crystal & symmetry & system & method & volume per atom [Å³/atom] & expt. \\
\hline
yttrium scandium indium nitride YSc$_2$In$_2$N$_5$ & #160 & (0001) plane strained biaxially by -1.5% & PET-MAD-S 1.6 (machine-learned potential) & 12.2 & - \\
Tl$_3$AsSe$_3$ (thallium arsenic selenide) & #160 & pressure: 1 GPa & WC & 26.6 & Tl3AsSe3 (R3m) at ambient pressure: volume = 28.50 Å³/atom (diffraction) \\
Mn3CuZn4 & Im-3m & -3% biaxial strain in the (111) plane & DFT-PBE & 12.9 & - \\
NbN & P63mc & - & SevenNet-l3i5 (machine-learned potential) & 13.4 & NbN (Fm-3m): volume = 10.50 Å³/atom (diffraction) \\
C1 Mo2 N3 Ti2 & #156 & - & DFT-PBE & 10.1 & - \\
Ga3ScO6 & R-3 & R-3 order with 29% unlike pairs & DFT-PBE & 10.5 & - \\
potassium nickel hafnium fluoride KNiHfF$_7$ & #63 & - & PBE+U & 14.5 & - \\
MgReSbBi & I4/mmm & at 1 GPa & DFT-PBEsol & 21.9 & - \\